{"compound": "As4O8", "space_group": "C2/c", "method": "hybrid DFT (HSE06)", "calculated band gap [eV]": 4.90}
{"compound": "monoclinic S1 Se1 Sn2", "space_group": "#8", "method": "hybrid DFT (HSE06)", "calculated band gap [eV]": 0.96}
{"compound": "hexagonal Na₂Ba₄C₁₂H₇", "space_group": "#187", "method": "r2SCAN+rVV10", "calculated band gap [eV]": 0.00}
{"compound": "tetragonal In1 S1", "space_group": "#139", "method": "hybrid DFT (HSE06)", "calculated band gap [eV]": 0.60, "observed": "In1 S1 (Pnnm): band gap = 1.9 eV (single crystal, 300 K, optical measurements)"}
{"compound": "monoclinic Al1 Ba2 Se3", "space_group": "#12", "method": "r2SCAN+rVV10", "calculated band gap [eV]": 1.54}
{"compound": "rhombohedral Cu1 Pt2 Te2", "space_group": "#166", "method": "DFT (r2SCAN)", "calculated band gap [eV]": 0.00}
{"compound": "orthorhombic Al2 Ga1 In1 P4", "space_group": "#31", "system": "start: r²SCAN", "method": "GW (G0W0 from r2SCAN)", "calculated band gap [eV]": 2.44}
{"compound": "LiCu4Mg10In5Te20", "space_group": "I-4", "method": "r2SCAN+rVV10", "calculated band gap [eV]": 1.41}